First-principles data

compound & symmetry & functional & volume per atom [Å3/atom] & measured \\
\hline
CrP4 & C2/c & vdW-DF-cx & 14.7 & - \\
hübnerite (MnO₄W) & - & r2SCAN+U, at 300 K with vibrations & 11.7 & volume 11.58 Å³/atom (diffraction) \\
forsterite (Mg2SiO4) & Pnma & optB86b-vdW & 10.5 & volume 10.37 Å³/atom (diffraction) \\
CsGdCdSe$_3$ & #63 & vdW-DF3-opt2 & 31.2 & volume 31.48 Å³/atom (153 K, diffraction) \\
δ-NbN & - & RPBE & 10.9 & volume 10.57 Å³/atom (diffraction) \\
HfGeO4 & I41/a & vdW-DF3-opt2 & 10.4 & volume 10.34 Å³/atom (diffraction) \\
zinc-blende BP & F-43m & SCAN & 11.6 & volume 11.68 Å³/atom (diffraction) \\
B2 HfCo & - & r2SCAN+D3 & 15.7 & volume 15.84 Å³/atom (diffraction) \\